First-principles data

K4Co8Sn (space group C2/m) by GGA-PBE → a-axis lattice constant 19.50 Å, b-axis length 5.830 Å, unit-cell parameter c 10.07 Å, cell angle beta (conventional cell) 101.1 degrees
FePt2Ni (space group P4/mmm) by GGA-PBEsol → lowest q = 0 optical phonon frequency ν_opt (minus sign if imaginary) 103.0 cm⁻¹
monoclinic sodium hydroxide, ε = -3% along [100], all other strain components zero by GGA-PBE → mean nearest-neighbor separation 1.429 Å, smallest first-neighbour distance of sodium 2.341 Å, longest Na bond length in the first coordination shell 2.415 Å
B5N2As3 (space group No. 44), pressurized to 8 GPa by r²SCAN (remark: doubtful: the k-points may have missed a band edge, or a crossing of bands) → calculated energy band gap 0.15 eV
bridgmanite (magnesium metasilicate) (space group No. 62), uniaxial strain ε = -0.75% along [100] by PW91 → calculated energy band gap 5.95 eV; vs observed: unstrained MgSiO3 (enstatite, Pbca): band gap = 8.8 eV (300 K, normal-incidence specular reflectance)
α-alane, (10-10)-plane biaxial strain: -2.25% by GGA-PBE → calculated minimum vertical band gap 2.667 eV; vs observed: unstrained AlH3 (R-3c): optical gap = 3.72 eV (powder, UV-vis diffuse reflectance absorption edge)
zinc aluminate spinel (space group No. 227) by GGA-PBE → calculated minimum vertical band gap 3.841 eV
orthorhombic-I HfO2 (space group Pbca) by LDA → calculated minimum vertical band gap 3.798 eV; vs observed: HfO2 (phase not stated): smallest direct gap = 5.9 eV
ordered AlP0.5Sb0.5 (space group No. 123) by PET-MAD-S 1.6 (machine-learned potential) → shear modulus (VRH average) 41.90 GPa, Hill-averaged Young's modulus 107.0 GPa, elastic stiffness constant C11 131.9 GPa, elastic stiffness constant C12 66.77 GPa, elastic stiffness constant C13 40.05 GPa, elastic stiffness constant C33 161.8 GPa
NaCu3O2 (space group No. 166), pressurized to 10 GPa by GW (G0W0@PBE) → calculated energy band gap 2.58 eV
PbSi7C8 (space group No. 160), (0001)-plane biaxial strain: +0.5% by GGA-PBEsol → a-axis lattice constant 3.167 Å, unit-cell parameter c 62.29 Å, ρ_calc 4.604 g/cm3, mean nearest-neighbor separation 1.897 Å, smallest first-neighbour distance of lead 2.115 Å, longest Pb bond length in the first coordination shell 2.283 Å
ZrSn3S3Se5 (space group No. 6) by PET-OMat-S+D3(BJ) (machine-learned potential) → shear modulus (VRH average) 18.19 GPa, Hill-averaged Young's modulus 46.52 GPa, Hill-averaged Poisson ratio 0.279
Pb2HfRuO6 (space group No. 225), uniaxial strain ε = +2.25% along [110] by MACE-MPA-0 (machine-learned potential) → E(ε) − E(0) 3.165 meV/atom, uniaxial stress σ (positive in tension) 3.319 GPa
InB3N2As2 (space group No. 156) by r2SCAN+rVV10 → electronic density of states near the Fermi level (within about 0.2 eV) 0.109 states/eV per atom
WMoN2 (space group Pmm2), +2% biaxial strain in the (010) plane by GGA-PBE → longest Mo bond length in the first coordination shell 2.256 Å, strain component in the direction normal to (010) -1.260 %
Cu2YGaS4 (space group No. 82) by SevenNet-l3i5 (machine-learned potential) → lowest q = 0 optical phonon frequency ν_opt (minus sign if imaginary) 50.55 cm⁻¹
Mg3SSeTe (space group No. 156) by GGA-PBEsol → ρ_calc 3.186 g/cm3, mean nearest-neighbor separation 2.545 Å, a-axis lattice constant 4.236 Å, unit-cell parameter c 10.45 Å, Mg-site bond length averaged over the 4 nearest neighbours 2.605 Å
RePtSb (space group No. 216) by GGA-PBEsol (remark: without LO-TO splitting) → ω_max(Γ) 159 cm⁻¹
β-cobalt by LDA (VWN) → magnetic moment 1.59 Bohr magnetons per atom; vs observed: saturation moment per atom = 1.7 μB (fcc, approximate value)
ordered Sr0.5Ba0.5F2 (space group No. 123) by r²SCAN (remark: doubtful: it includes the strain energy of another functional's geometry) → formation energy per atom -4.19 eV per atom
MnRuCo2Pt2Ni2 (space group P4/mmm) by AM05 → magnetic moment 1.09 Bohr magnetons per atom
In3AlO6 (space group R3), -0.8% biaxial strain in the (0001) plane by GGA-PBEsol → strain component in the direction normal to (0001) 0.750 %
InAlN2 (space group Pmn21) by revPBE → calculated minimum vertical band gap 1.026 eV; vs observed: Al0.5In0.5N (alloy, wurtzite, P63mc): optical gap = 2.56 eV (film, sputtered on sapphire, degenerate n-type 10^20-10^21 cm-3, Burstein-Moss shifted)
wurtzite beryllia, (10-10)-plane biaxial strain: +2.4% by revPBE+D3(BJ) (remark: doubtful) → lowest q = 0 optical phonon frequency ν_opt (minus sign if imaginary) 434.3 cm⁻¹